[r2SCAN+rVV10] lanthanum gallium oxide La₃GaO in #221: density = 6.73 g/cm³, energy above competing phases = -1 meV/atom, cohesive energy = 5.25 eV/atom, states at Fermi level = 0.54 per eV per atom
[r2SCAN+rVV10] niobium phosphide Nb₃P₂ in #83: density = 7.16 g/cm³, energy above competing phases = 48 meV/atom, cohesive energy = 6.46 eV/atom, states at Fermi level = 0.49 per eV per atom
[r2SCAN] cesium gadolinium copper sulfide Cs₂Gd₄Cu₄S₉ in #12: density = 5.45 g/cm³, energy above competing phases = 6 meV/atom, cohesive energy = 4.75 eV/atom
[r2SCAN] yttrium zirconium nitride YZr₄N₄ in #87: density = 6.71 g/cm³, energy above competing phases = 36 meV/atom, cohesive energy = 6.84 eV/atom, states at Fermi level = 0.34 per eV per atom
[r2SCAN] ThCo2Al10 in Cmcm: density = 5.08 g/cm³, energy above competing phases = 18 meV/atom, cohesive energy = 4.29 eV/atom, states at Fermi level = 0.41 per eV per atom
[r2SCAN+U] praseodymium nickel zirconium oxide Pr₂NiZrO₆ in #14: density = 6.74 g/cm³, energy above competing phases = 8 meV/atom
[r2SCAN+rVV10] Ca2HgCdSe4 in I-42m: density = 4.64 g/cm³, energy above competing phases = 217 meV/atom, cohesive energy = 3.35 eV/atom
[r2SCAN] Ga2Ge2Se5 in Pna21: density = 4.77 g/cm³, energy above competing phases = 22 meV/atom, cohesive energy = 3.37 eV/atom
[r2SCAN] YIn3N4 in Cm: density = 6.26 g/cm³, energy above competing phases = 81 meV/atom, cohesive energy = 4.29 eV/atom
[r2SCAN] intermetallic LiYbPb in #187: density = 8.69 g/cm³, energy above competing phases = -53 meV/atom, cohesive energy = 2.73 eV/atom, states at Fermi level = 1.24 per eV per atom
[r2SCAN] intermetallic ZrCu₂Zn in #225: density = 8.06 g/cm³, energy above competing phases = -3 meV/atom, cohesive energy = 3.99 eV/atom, states at Fermi level = 0.31 per eV per atom
[r2SCAN] strontium copper indium nitride Sr₈Cu₃In₄N₅ in #71: density = 5.26 g/cm³, energy above competing phases = -8 meV/atom, cohesive energy = 3.61 eV/atom, states at Fermi level = 0.15 per eV per atom [measured: density 5.26 g/cm³ (orthorhombic, single crystal, calculated from X-ray cell)]
[r2SCAN+rVV10] cubic La₂O₃: density = 5.93 g/cm³, energy above competing phases = 23 meV/atom, cohesive energy = 7.12 eV/atom [measured: density 5.898 g/cm³ (cubic); La2O3 (P-3m1): cohesive energy 7.03 eV per atom (with the zero-point motion left in, extrapolated to 0 K, from enthalpies of formation and atomisation)]
[r2SCAN] Dy₅P₄S in #87: density = 7.20 g/cm³, energy above competing phases = -2 meV/atom, states at Fermi level = 0.17 per eV per atom
[r2SCAN] Zr₈O₃N₂ in #12: density = 6.93 g/cm³, energy above competing phases = 56 meV/atom, cohesive energy = 6.82 eV/atom, states at Fermi level = 0.30 per eV per atom
[r2SCAN+rVV10] γ-InSe in #160: density = 5.45 g/cm³, energy above competing phases = -42 meV/atom, cohesive energy = 3.32 eV/atom [measured: density 5.59 g/cm³ (rhombohedral)]